Q: What does DFT-HSE06 give for BaLaScO4 (space group I4mm)?
A: The ion-clamped dielectric constant is 4.18, the refr. index is 2.04, the birefringence is 0.051, the normal-incidence reflectivity from ε∞ is 0.118 and the electronic polarizability is 13.2 Å³ per formula unit.

Q: What does DFT-r2SCAN give for cristobalite-type BAsO4?
A: The ion-clamped dielectric constant is 2.85, the ε_ionic is 2.57, the refr. index is 1.69, the birefringence is 0.016, the normal-incidence reflectivity from ε∞ is 0.066 and the electronic polarizability is 6.25 Å³ per formula unit.
Experiment gives it a refractive index of 1.68 (tetragonal, at 589 nm).

Q: What does DFT-HSE06 give for Au3 In1 Te4 Ti1 (space group P-43m)?
A: The ion-clamped dielectric constant is 11.4, the refr. index is 3.38, the birefringence is 0.000, the normal-incidence reflectivity from ε∞ is 0.295 and the electronic polarizability is 51.6 Å³ per formula unit.

Task: estimate the DFT-r2SCAN result for zinc-blende ZnSe.
Answer: ion-clamped dielectric constant 6.41, ε_ionic 3.06, refr. index 2.53, birefringence 0.000, normal-incidence reflectivity from ε∞ 0.188 and electronic polarizability 6.98 Å³ per formula unit
When it is measured, the electronic permittivity is 5.9 (cubic) and the refractive index is 2.61 (at 600 nm).

Task: estimate the DFT-HSE06 result for CuMgZnF6 (space group P42nm).
Answer: ion-clamped dielectric constant 2.23, refr. index 1.49, birefringence 0.011, normal-incidence reflectivity from ε∞ 0.039 and electronic polarizability 6.99 Å³ per formula unit

Task: estimate the DFT-HSE06 result for Ba3 O13 V4 (space group C2/c).
Answer: ion-clamped dielectric constant 3.18, refr. index 1.78, birefringence 0.047, normal-incidence reflectivity from ε∞ 0.079 and electronic polarizability 33.9 Å³ per formula unit

Q: What does r2SCAN and r2SCAN+rVV10 give for Bi2 Ge2 Se5 (space group P-3m1) (remark: has imaginary modes)?
A: The ion-clamped dielectric constant is 21.9, the refr. index is 4.68, the birefringence is 0.996, the normal-incidence reflectivity from ε∞ is 0.420, the electronic polarizability is 48.6 Å³ per formula unit and the wavenumber of the highest-lying longitudinal polar phonon is 188 cm⁻¹.

Task: estimate the r2SCAN+rVV10 and HSE06 result for BaSr2MnS4 (space group Cmcm) (remark: has imaginary modes).
Answer: ion-clamped dielectric constant 4.51, refr. index 2.12, birefringence 0.028, normal-incidence reflectivity from ε∞ 0.130, electronic polarizability 27.5 Å³ per formula unit and wavenumber of the highest-lying longitudinal polar phonon 356 cm⁻¹

Q: What does DFT-r2SCAN give for Mg3N2 (space group R-3c)?
A: The ion-clamped dielectric constant is 5.40, the ε_ionic is 6.38, the refr. index is 2.32, the birefringence is 0.178, the normal-incidence reflectivity from ε∞ is 0.159 and the electronic polarizability is 8.49 Å³ per formula unit.
In the lab, Mg3N2 (Ia-3) shows a refractive index of 2.3 (film, at 886 nm, spectroscopic ellipsometry).

Q: What does DFT-r2SCAN give for Nd2OSeF2 (space group P63/m)?
A: The ion-clamped dielectric constant is 4.44, the ε_ionic is 8.78, the refr. index is 2.11, the birefringence is 0.174, the normal-incidence reflectivity from ε∞ is 0.127 and the electronic polarizability is 13.7 Å³ per formula unit.

Q: What does DFT-HSE06 give for Ag1 La1 O2 (space group R-3m)?
A: The ion-clamped dielectric constant is 4.06, the refr. index is 2.02, the birefringence is 0.051, the normal-incidence reflectivity from ε∞ is 0.113 and the electronic polarizability is 9.37 Å³ per formula unit.

Q: What does DFT-HSE06 give for Bi1 O9 P3 (space group P2_1/c)?
A: The ion-clamped dielectric constant is 2.92, the refr. index is 1.71, the birefringence is 0.033, the normal-incidence reflectivity from ε∞ is 0.069 and the electronic polarizability is 16.0 Å³ per formula unit.

Task: estimate the DFT-HSE06 result for Co2 N4 Sr5 (space group P4/ncc).
Answer: ion-clamped dielectric constant 5.76, refr. index 2.40, birefringence 0.011, normal-incidence reflectivity from ε∞ 0.170 and electronic polarizability 33.9 Å³ per formula unit

Task: estimate the PBEsol+U result for pyrochlore Y2Mn2O7.
Answer: ion-clamped dielectric constant 7.66, ε_ionic 12.0, refr. index 2.77, birefringence 0.000, normal-incidence reflectivity from ε∞ 0.220 and electronic polarizability 19.9 Å³ per formula unit

Task: estimate the DFT-HSE06 result for Se2 Tb1 Tl1 (space group R-3m).
Answer: ion-clamped dielectric constant 7.26, refr. index 2.69, birefringence 0.124, normal-incidence reflectivity from ε∞ 0.210 and electronic polarizability 18.5 Å³ per formula unit

Task: estimate the DFT-HSE06 result for Nd1 O4 P1 (space group P6_222).
Answer: ion-clamped dielectric constant 2.68, refr. index 1.64, birefringence 0.094, normal-incidence reflectivity from ε∞ 0.058 and electronic polarizability 7.99 Å³ per formula unit
Experimentally, Nd1 O4 P1 (monazite, P21/c) has a refractive index of 1.795 (at 589 nm, middle principal value, natural mineral).